Computed values

rock-salt sodium iodide by GW (G0W0 from PBE) → calculated energy band gap 5.8 eV; vs experimental value: band gap = 5.8 eV
B1 strontia, at 3 GPa by GW (G0W0 from PBE) → calculated energy band gap 4.9 eV; vs experimental value: SrO (Fm-3m) at ambient pressure: band gap = 5.8 eV
WC-type tantalum mononitride, at 3 GPa by GGA-PBE → calculated energy band gap 0.0 eV; vs experimental value: TaN (ε, hexagonal, P-62m) at ambient pressure: band gap = 0 eV (a metal, no gap)
orthorhombic tin (Cmce, no. 64) by SCAN → calculated energy band gap 0.0 eV; vs experimental value: Sn (Fd-3m): band gap = 0 eV (at an unstated temperature)
antifluorite sodium selenide by GGA-PBE → calculated energy band gap 2.0 eV
trigonal Ru2Ir (P-3m1, no. 164) by r2SCAN meta-GGA → calculated energy band gap 0.0 eV
orthorhombic niobium monocarbide (Cmcm, no. 63) by GGA-PBEsol → calculated energy band gap 0.0 eV; vs experimental value: NbC (Fm-3m): band gap = 0 eV (a metal, no gap)
B2 cesium bromide by PBE0@PBE → calculated energy band gap 6.5 eV; vs experimental value: band gap = 7.3 eV